## SiO2 in Pna21
DFT (PBEsol) results
bulk modulus: 16 GPa
experiment: SiO2 (amorphous, fused silica): bulk modulus = 37 GPa (approximate value)

## ordered Ga0.8Al0.2Sb0.4As0.6 in R3m
DFT (PBEsol) results
volume: 25.1 Å³ per atom

## Li2AlF5 in P4/mmm
r2SCAN meta-GGA results
remark: doubtful
hole mass (harmonic mean over directions): 2.684 m_e

## ZrCuIn in P63mc
SevenNet-l3i5 (machine-learned potential) results
remark: doubtful: it relaxed to a cell whose proportions differ from the given one's by over 8%; without LO-TO splitting
highest zone-center phonon frequency: 218 cm⁻¹

## SrGeN2 in I-42d
TM results
volume: 14.2 Å³ per atom

## BaS2 in Immm, +3.6% biaxial strain in the (010) plane
MACE-MPA-0+D3(BJ) (machine-learned potential) results
remark: without LO-TO splitting
highest zone-center phonon frequency: 460 cm⁻¹
experiment: BaS2 (C2/c): highest zone-centre phonon = 474 cm⁻¹ (nanostructure, Raman)

## Sc3Pd2Zn in P4/mmm
r2SCAN meta-GGA results
remark: doubtful: the average over energy may be far from the value at the Fermi level itself, and can even change the other way
density of states within about 0.2 eV of the Fermi level: 0.552 states/eV per atom

## Hf2CCd in R3m
r2SCAN+rVV10 results
density of states within about 0.2 eV of the Fermi level: 0.488 states/eV per atom
mean Fermi velocity: 4.200 10⁵ m/s

## cesium nitrate in R3m
SevenNet-0 (machine-learned potential) results
formation energy: -1.08 eV per atom
experiment: CsNO3 (P31): formation enthalpy = -506 kJ/mol (298 K)

## AlInGa2N2As2 in Pm
HSE06 hybrid DFT results
calculated smallest direct gap: 0.587 eV

## RbSbTe2 in R-3m
HSE06 hybrid DFT results
calculated smallest direct gap: 1.628 eV

## Y2AsTe in R-3m
PET-MAD-S 1.6 (machine-learned potential) results
volume: 27.1 Å³ per atom